Simulation summary

## trigonal Cd1 Mn1 Te2 in P3m1, trigonal, in the CdZnTe2 lattice
DFT (PBE) results
net spin moment: 1.25 Bohr magnetons per atom

## rhombohedral C2 Ge3 Si3 Sn2 in R3m, rhombohedral, biaxially strained by -1.2% in the (0001) plane
DFT (PBEsol) results
average DOS within approximately ±0.2 eV of the Fermi level: 0.218 states/eV per atom
total energy per atom referenced to zero strain: 2.938 meV/atom
mean in-plane normal stress in the tension-positive convention: -1.787 GPa

## HfCl3 in P-31m
PET-OMAD-S (machine-learned potential) results
remark: doubtful: it includes the strain energy of another functional's geometry
E_f: -1.71 eV/atom
lab value: HfCl3 (phase not stated): formation enthalpy -778 kJ/mol

## Ru (elemental ruthenium)
r2SCAN meta-GGA results
ρ: 12.39 g/cm^3
mean nearest-neighbour distance: 2.646 Å
a-axis length: 2.706 Å
lattice constant c: 4.271 Å
average of the 12 shortest interatomic distances from the Ru site: 2.676 Å
lab value: density 12.37 g/cm³ (close-packed hexagonal, 298 K), a = 2.706, c = 4.281 Å (hexagonal)

## trigonal Cd4 S5 Te1 Zn2 in P3m1, trigonal
PET-MAD-S 1.6+D3(BJ) (machine-learned potential) results
GH: 18.12 GPa
Hill-averaged Young's modulus: 49.44 GPa
stiffness matrix element C11: 88.70 GPa
stiffness matrix element C12: 46.58 GPa
stiffness matrix element C13: 43.28 GPa
stiffness matrix element C33: 103.1 GPa

## orthorhombic In2S3 (diindium trisulfide) in Imm2, orthorhombic
HSE06@PBE results
theoretical lowest direct band-gap energy E_dir: 1.848 eV
lab value: In2S3 (β, tetragonal, spinel type, I41/amd): smallest direct gap 2.03 eV

## BaCaSn2O6 in Pm
DFT (PBEsol) results
ρ: 6.224 g/cm^3
mean nearest-neighbour distance: 2.151 Å
a-axis length: 4.091 Å
b lattice parameter: 5.768 Å
lattice constant c: 5.776 Å
cell angle beta (conventional cell): 90.68 deg

## SnCdO2 in P4mm
rVV10 results
remark: doubtful: the cell is unstable against strain in DFT
stiffness matrix element C11: 43.69 GPa
stiffness matrix element C12: 57.30 GPa
stiffness matrix element C13: 16.30 GPa
stiffness matrix element C33: 26.84 GPa
stiffness matrix element C44: -13.27 GPa

## hexagonal B2 Ho1 Ni7 Tb2 in P6_3/mmc, hexagonal
DFT (PBE) results
E_f: -0.51 eV/atom

## Fe2Ta4S5Se5 in Cm, no spin
DFT (PBE) results
average DOS within approximately ±0.4 eV of the Fermi level: 0.411 states/eV per atom

## Bi2 Mn1 Te4, isolated sheet
PET-OMat-S (machine-learned potential) results
lowest ω_opt(Γ) (< 0 if imaginary): 21.96 cm^-1

## rhombohedral Al1 Ga2 O6 Sc1 in R3, rhombohedral, biaxially strained by +1.5% in the (0001) plane
MACE-MPA-0 (machine-learned potential) results
total energy per atom referenced to zero strain: 5.789 meV/atom
mean in-plane normal stress in the tension-positive convention: 5.998 GPa

## LaLuO3 in P21/m, +2.4% biaxial strain in the (100) plane
PBE+D3 results
theoretical band gap: 3.78 eV
lab value: LaLuO3 (Pnma): optical gap 5.6 eV (at an unstated temperature, on a single crystal)

## Li in Fm-3m
DFT (PBE) results
stiffness matrix element C44: 11.37 GPa
ν_VRH: 0.321
lab value: Li (Im-3m): Poisson's ratio 0.35 (298 K, Hill average of elastic constants measured by nanoindentation)

## hexagonal Fe1 Ga1 Nd3 Se7 in P6_3, hexagonal
DFT (PBE) results
E_f: -1.59 eV/atom

## hexagonal Al1 Ga1 In2 O6 in P-6m2, hexagonal, applied [0001]–[11-20] shear of +4.5%
MACE-MPA-0 (machine-learned potential) results
total energy per atom referenced to zero strain: 7.320 meV/atom
shear stress component: 4.482 GPa